RbSb4F13 (P1, No. 1); HSE06; computed Eg 5.66 eV
Eu2Zn2P3 (C2/m, No. 12); PBE; ΔHf -0.89 eV atom⁻¹
ZnCoMn2F8 (Immm, No. 71); PBE; cell volume per atom 12.8 Å3/atom
GeH4 (P212121); r2SCAN+D4; ΔHf 0.10 eV atom⁻¹
C8H10S2 (P1); r2SCAN+D4; cell volume per atom 10.3 Å3/atom
LaRh5Si3 (Cmcm, No. 63); r2SCAN; magnetic moment 0.00 Bohr magnetons per atom
Ca2BCN (Cm); HSE06; computed Eg 1.84 eV
RbCuCl3 (P4/mbm, No. 127); r2SCAN; cell volume per atom 24.5 Å3/atom [measured: RbCuCl3 (Pbcn): volume 25.63 Å³/atom (diffraction)]